Simulation summary

With PBEsol, we obtain for rhombohedral MgZnSSe (space group R3m, rhombohedral) a formation energy of -1.0 eV/atom.
With PBEsol, we obtain for rhombohedral Pd2Te3 (space group R-3, rhombohedral) a formation energy of -0.4 eV/atom.
With rVV10, we obtain for monoclinic C10H2I2O2S2 (space group P21/c, monoclinic) (at 3 GPa) a cell volume per atom of 14 Å³/atom. Experimentally, C10H2I2O2S2 (P21/c) at ambient pressure has a volume of 16.37 Å³/atom (93 K, diffraction).
Calculations on monoclinic Pb2H2Cl4 (space group P21/c, monoclinic) with r2SCAN+rVV10 yield an electron effective mass m* of 0.75 m₀.
Calculations on hexagonal Mn3Ir (space group P63/mmc, hexagonal) (at 2 GPa) with SevenNet-l3i5 (machine-learned potential) yield an elastic stiffness coefficient c44 of 79.63 GPa, a polycrystalline Poisson's ratio ν (Hill average) of 0.401, a longitudinal sound speed in the polycrystalline material of 5.738 km s⁻¹, a polycrystalline shear wave velocity of 2.334 km s⁻¹ and a Debye temperature (elastic) of 346.6 K.
With PBEsol, we obtain for rhombohedral Pb3Sn2SSe4 (space group R3m, rhombohedral) (-3% biaxial strain in the (0001) plane) a cell volume per atom of 26 Å³/atom.
Calculations on Ag4HgGe2Te7 (space group Cc) with LDA (remark: doubtful: it includes the strain energy of another functional's geometry) yield a formation energy of 0.1 eV/atom.
Calculations on rhombohedral Hg2Pb3SSe4 (space group R3m, rhombohedral) with HSE06 yield a formation energy of -0.3 eV/atom.